First-principles data

At the r²SCAN level, V2CoNi in P4/mmm shows a largest local spin moment inside an integration sphere of 1.04 Bohr magnetons. According to r²SCAN+U, RbCoF3 in Pm-3m has a largest local spin moment inside an integration sphere of 2.64 Bohr magnetons. In the lab, RbCoF3 (phase not stated) shows an ordered moment of 3 μB (for Co, 4.2 K). According to r²SCAN, monoclinic FeNiAs4 (iron nickel arsenide) in P2/m has a largest local spin moment inside an integration sphere of 0.98 Bohr magnetons. According to r²SCAN+U, monoclinic MgMnAu2O6 (magnesium manganese gold oxide) in C2/c has a largest local spin moment inside an integration sphere of 2.48 Bohr magnetons. According to r²SCAN+U, monoclinic BaMo3(BO3)4 in C2 has a largest local spin moment inside an integration sphere of 1.68 Bohr magnetons. According to r²SCAN, triclinic Yb3AgO6 (ytterbium silver oxide) in P-1 has a largest local spin moment inside an integration sphere of 0.93 Bohr magnetons. According to r²SCAN, tetragonal CeRhGe3 (cerium rhodium germanide) in I4mm has a largest local spin moment inside an integration sphere of 0.96 Bohr magnetons. As measured, CeRhGe3 (I4mm) has an ordered moment of 0.45 μB (for Ce, powder neutron diffraction). According to r²SCAN+U, cubic ScCrO3 (scandium chromite) in P2_13 has a largest local spin moment inside an integration sphere of 2.43 Bohr magnetons, an average spin splitting in the highest 1 eV of occupied states of 0.009 eV and a mean spin splitting ⟨ΔEs⟩ of the empty bands (lowest 1 eV) of 0.026 eV. Experimentally, ScCrO3 (Pnma) has an ordered moment of 2.7 μB (for Cr, 1.5 K, neutron powder diffraction). According to r²SCAN, monoclinic Nb2FeSi2 (niobium iron silicide) in C2/m has a largest local spin moment inside an integration sphere of 1.15 Bohr magnetons. According to r²SCAN, tetragonal YCrFeSi2 (yttrium chromium iron silicide) in I-4m2 has a largest local spin moment inside an integration sphere of 2.14 Bohr magnetons. At the r²SCAN level, orthorhombic V3Sn intermetallic in Cmcm shows a largest local spin moment inside an integration sphere of 0.95 Bohr magnetons, an average spin splitting in the highest 1 eV of occupied states of 0.101 eV, a mean spin splitting ⟨ΔEs⟩ of the empty bands (lowest 1 eV) of 0.14 eV, a max. current spin polarization P_max of 11 % and an energy change from the most favourable altermagnetic order to the most favourable competing order of -19 meV per magnetic atom. According to r²SCAN, trigonal Fr2LiMnH6 (francium lithium manganese hydride) in P-3m1 has a largest local spin moment inside an integration sphere of 1.59 Bohr magnetons.